DFT results

formula, space group, case, experiment, theory, remark, result
Fe3Co4Sn2, P-3m1, -, -, DFT-HSE06, -, density of states within about 0.2 eV of the Fermi level 0.202 states/eV per atom; spin polarisation near the Fermi level -12.12 %; largest spin moment on one atom 3.414 μB
NbRh2Al, Fm-3m, -, -, PET-OMAD-S (machine-learned potential), -, lowest optical phonon at the zone centre (negative if imaginary) 81.48 cm⁻¹
Hf3NbSe8, P-6m2, on the lattice of Mo3NbSe8, -, rev-vdW-DF2, -, density of states within about 0.4 eV of the Fermi level 0.534 states/eV per atom
Sr2TiBiSe6, R-3, -, -, DFT-HSE06, doubtful: it includes the strain energy of another functional's geometry, formation energy -1.18 eV/atom
L10 CoPt, P4/mmm, (001) in-plane biaxial strain of +4.5%, -, DFT-PBEsol, -, strain normal to the (001) plane -5.212 %
In4GaYN6, P3, -, -, LAK, -, hole mass (harmonic mean over directions) 0.495 m_e
Nb5Pt, C2/m, -, -, DFT-PBEsol, -, density of states within about 0.2 eV of the Fermi level 0.812 states/eV per atom; shear modulus (Hill average) 66.24 GPa; Young's modulus (Hill average) 179.5 GPa; Poisson's ratio (Hill average) 0.355; longitudinal speed of sound in a polycrystal 5.253 km/s; transverse speed of sound in a polycrystal 2.490 km/s
In5AlGa2PAs7, Pm, (100) in-plane biaxial strain of -3%, -, DFT-r2SCAN, -, "energy relative to the unstrained cell 19.71 meV/atom; mean in-plane stress, positive in tension -4.090 GPa"
CFN, Imm2, -, -, HSE06+D3, -, density 1.465 g/cm³; mean distance to the nearest neighbour 1.188 Å; lattice constant b 4.410 Å; lattice constant c 5.428 Å; mean distance from the F site to its first shell of neighbours 1.257 Å
bismuth niobate (BiNbO4), I4_1/a, using the BiVO4 cell parameters, "BiNbO4 (P-1): optical gap 3.36 eV (at an unstated temperature, by diffuse reflectance, on a polycrystal)", r²SCANh, -, computed smallest direct gap 4.059 eV
MnIrCoAl, P4/nmm, -, -, DFT-HSE06, -, computed band gap 0.00 eV
delafossite ScCuO2, R-3m, +3% biaxial strain in the (0001) plane, -, DFT-r2SCAN, doubtful, hole mass (harmonic mean over directions) 1.038 m_e